Computed values

[MACE-MPA-0 (machine-learned potential)] Co2NiAg (space group #25) (remark: without LO-TO splitting): maximum zone-center phonon frequency (no LO-TO splitting) = 241 cm^-1
[LDA] NiCoB2 (space group #31): density of electronic states g(E) within roughly 0.2 eV on either side of the Fermi level = 0.455 states/eV per atom
[PBE] SrCa2F6 (space group I4/mmm), +2% biaxial strain in the (001) plane, other dimensions held: strain energy per atom = 6.230 meV/atom, mean in-plane stress σ∥ (positive = tensile) = 3.221 GPa
[r²SCAN] Pd4GeSi3 (space group #6), -2% biaxial strain in the (010) plane: longest Pd bond length in the first coordination shell = 2.958 Å, perpendicular strain ε⊥ along the (010) normal = 2.629 %
[PBE] β-quartz SiO2, -2% uniaxial strain along [11-20]: cell length c = 5.645 Å, density = 2.389 g/cm³, average nearest-neighbor distance = 1.620 Å, minimum first-shell distance around Si = 1.618 Å, longest Si bond length in the first coordination shell = 1.622 Å, average transverse strain = 0.641 %; vs lab value: unstrained SiO2 (β-quartz, P6222): a = 5.01, c = 5.446 Å, density 2.53 g/cm³ (high-temperature form)
[PBE] CdZn5O6 (space group #8), +2.4% biaxial strain in the (100) plane: volume per atom = 13.3 Å3/atom
[PBEsol] WMoSi4 (space group #3): a-axis length = 4.572 Å, unit cell dimension b = 7.923 Å, cell length c = 6.584 Å, density = 8.191 g/cm³, average nearest-neighbor distance = 2.554 Å, conventional unit-cell parameter β = 90.01 °
[PET-OMat-S (machine-learned potential)] GeSSe, nanosheet, +1.5% biaxial strain in its plane (remark: without LO-TO splitting): maximum zone-center phonon frequency (no LO-TO splitting) = 345 cm^-1
[PBEsol] Cu2NiSn (space group #216), at 10 GPa: volume per atom = 12.6 Å3/atom; vs lab value: Cu2NiSn (Fm-3m) at ambient pressure: volume 13.26 Å³/atom (diffraction)
[PBEsol] TiInN2 (space group #123) (remark: without LO-TO splitting): maximum zone-center phonon frequency (no LO-TO splitting) = 524 cm^-1
[PBE] zinc-blende InAs (space group F-43m): density = 5.314 g/cm³, average nearest-neighbor distance = 2.680 Å, a-axis length = 6.190 Å, shortest interatomic distance involving In = 2.680 Å; vs lab value: density 5.5 g/cm³ (solid at its melting point), a = 6.06 Å (cubic)
[HSE06@PBE] Zn2Hg2S3Se (space group #25), +0.8% uniaxial strain along [100]: theoretical Eg = 1.17 eV
[HSE03] ZrTiO4 (space group C2/m), -0.75% biaxial strain in the (010) plane: theoretical minimum vertical band gap = 4.847 eV; vs lab value: unstrained ZrTiO4 (alloy, Pbcn): band gap 3.65 eV (diffuse reflectance at room temperature)
[LAK] cubic SrHfO3 (space group Pm-3m): volume per atom = 14.1 Å3/atom
[r²SCAN] ZrMnCu2 (space group #99), on the lattice of ZrTiCu2: net magnetic moment μ = 1.15 μB/atom
[r2SCAN+SOC] Sb (space group #166), started as P21/m (remark: doubtful): density of electronic states g(E) within roughly 0.4 eV on either side of the Fermi level = 0.407 states/eV per atom
[B3LYP] Cd7S4Se3 (space group #160): theoretical Eg = 1.82 eV
[PBEsol] CdZnSi2O6 (space group #146): density = 5.585 g/cm³, average nearest-neighbor distance = 1.842 Å, a-axis length = 4.841 Å, cell length c = 14.50 Å, ⟨dNN⟩ (Si site, 6-fold coordination) = 1.806 Å
[PBEsol] Ga2PSb (space group P4/mmm): density of electronic states g(E) within roughly 0.2 eV on either side of the Fermi level = 0.530 states/eV per atom, mean Fermi velocity ⟨vF⟩ = 8.221 10⁵ m/s
[PBE] BiTaSe4 (space group #15): volume per atom = 32.8 Å3/atom
[PET-OMat-S (machine-learned potential)] In3AlSb4 (space group #160), +1.5% biaxial strain in the (0001) plane: volume per atom = 35.6 Å3/atom
[PBE] Sc4InN5 (space group #71), -0.8% biaxial strain in the (010) plane: volume per atom = 11.7 Å3/atom
[LDA] BaWSb2 (space group #139): theoretical Eg = 0.00 eV
[GLLB-SC] GaSc5N6 (space group #38), -1% biaxial strain in the (001) plane: theoretical minimum vertical band gap = 2.711 eV
[rev-vdW-DF2] ReTe2 (space group #164): density = 9.654 g/cm³, average nearest-neighbor distance = 2.712 Å, a-axis length = 3.769 Å, cell length c = 6.171 Å, shortest interatomic distance involving Re = 2.712 Å; vs lab value: ReTe2 (orthorhombic, Pbca): density 9.712 g/cm³ (calculated from lattice constants)
[PBE] W2TiVO8 (space group #47), +3% biaxial strain in the (001) plane, other dimensions held (remark: doubtful): density of electronic states g(E) within roughly 0.4 eV on either side of the Fermi level = 0.687 states/eV per atom, strain energy per atom = 35.62 meV/atom, mean in-plane stress σ∥ (positive = tensile) = 16.40 GPa
[Tersoff (force field)] 4H-SiC, +1.5% biaxial strain in the (0001) plane, other dimensions held: frequency of the lowest Γ-point optical mode (negative values denote imaginary frequencies) = 230.5 cm^-1
[PET-MAD-S 1.6 (machine-learned potential)] Tl3Al (space group #187), at 2 GPa: volume per atom = 25.7 Å3/atom
[MACE-MPA-0 (machine-learned potential)] Mn2AuIn (space group P4/mmm), +1% biaxial strain in the (110) plane: volume per atom = 17.3 Å3/atom
[PBE] Pb2HfTiO6 (space group I4/m) (remark: doubtful): electron band mass = 0.90 m_0
[PBEsol] Sn3GeO8 (space group #12) (remark: doubtful: the gap is so narrow that the bands may be inverted): hole effective mass (harmonic mean over directions) = 1.577 m_0
[r²SCAN] half-Heusler MgCuBi: theoretical Eg = 0.00 eV